Pt5Zn in P4/mmm by PET-OMat-S (machine-learned potential) => lowest optical phonon at the zone centre (negative if imaginary) 47.86 cm⁻¹
Cu1 Eu1 Ga3 in No. 107 by HISS (remark: not the ground state) => magnetic moment 1.41 μB/atom
Ca1 Fe4 O12 Sr3 in No. 38 by DFT-PBEsol => density of states within about 0.4 eV of the Fermi level 0.265 states/eV per atom, spin polarisation near the Fermi level -32.82 %, largest spin moment on one atom 2.571 μB
Co8 Fe1 Ni1 in No. 6, substitutional zinc on the iron site (ZnFe), 1/4 substitution by PET-OMat-S (machine-learned potential) => substitution energy 0.02 eV
Os1 Sb1 Ta1 in No. 216 by DFT-r2SCAN => calculated band gap 0.79 eV
Co1 Ti3 in No. 44, (100) surface, slab thickness = 5.7 Å by DFT-r2SCAN => density of states within about 0.2 eV of the Fermi level 1.170 states/eV per atom
Al2PAs in R-3m, (11-20) surface, 3.6 Å film by DFT-HSE06 (remark: doubtful: it includes the strain energy of another functional's geometry) => surface energy 0.48 J/m2
baryte (BaSO₄), neutral oxygen vacancy (VO) (site 2 of 3), 48-atom cell, chemical potentials of the pure elements by DFT-r2SCAN => formation energy 3.05 eV
palmierite-type Sr₃V₂O₈, substitutional iridium on the strontium site (Ir_{Sr}) (10-fold site), 1/6 substitution by BLYP (remark: doubtful: it includes the strain energy of another functional's geometry) => substitution energy 10.53 eV
As2 Te2 Ti1 Zr1 in No. 44, neutral titanium vacancy (VTi), calculated in a cell of 30 atoms by OFR2 => density of states within about 0.4 eV of the Fermi level 0.408 states/eV per atom
Br3 Rh1 in No. 12 by HSE06+D3 => calculated smallest direct gap 2.811 eV
Ag1 Pt8 in No. 139, (100) surface, slab thickness = 20.2 Å by DFT-r2SCAN => surface energy 1.86 J/m2
Ag1 Al3 Co1 in No. 156, substitutional iron on the aluminum site (FeAl) (9-fold site), 1/27 substitution by vdW-DF => density of states within about 0.4 eV of the Fermi level 0.339 states/eV per atom, spin polarisation near the Fermi level -7.28 %, net spin moment of the cell 3.688 μB, largest spin moment on one atom 2.758 μB
L12 Ag₃In by DFT-PBEsol => volume 17.7 Å³/atom [measured: volume = 17.79 Å³/atom (diffraction)]
Rb2SnZn2Te4 in P-1, neutral Rb vacancy, 27-atom cell by DFT-HSE06 => calculated widest gap near the Fermi level 0.889 eV, calculated gap between filled and empty levels 0.000 eV
Br1 Cs1 O4 in No. 141, (001) surface, slab thickness = 7.4 Å by DFT-HSE06 => calculated band gap 6.04 eV
Au1 S2 Sb2 in No. 11 by r2SCAN+SOC => density of states within about 0.2 eV of the Fermi level 0.193 states/eV per atom
V5Mo4Rh in P4/mmm, (110) surface, 6.4 Å film by DFT-HSE06 (remark: doubtful: it includes the strain energy of another functional's geometry) => surface energy 3.05 J/m2
Rb2Li2ZrTe4 in C2 by vdW-DF-C09 => calculated widest gap near the Fermi level 1.598 eV, calculated gap between filled and empty levels 1.598 eV
CuSbTe in Pnma, (100) surface, 12.8 Å film by DFT (LDA) (remark: doubtful: the gap is so narrow that the bands may be crossed or inverted) => calculated band gap 0.10 eV
Ti2VPt in Ama2 by DFT-r2SCAN => transverse speed of sound in a polycrystal 3.105 km/s, elastic Debye temperature 417.9 K
Al4 Ni1 Pt1 Ru2 in No. 123, (110) surface, slab thickness = 10.6 Å by DFT-HSE06 (remark: doubtful) => density of states within about 0.2 eV of the Fermi level 0.297 states/eV per atom
Hf3Pt2NiAl3 in P-62m, (10-10) surface, 18.3 Å film by DFT-PBEsol (remark: doubtful) => density of states within about 0.2 eV of the Fermi level 0.459 states/eV per atom
RbKC2 in Pnma, Ba substituting for Rb, 1 in 8 by r2SCAN+rVV10 => net spin moment of the cell 1 μB, largest spin moment on one atom 0.136 μB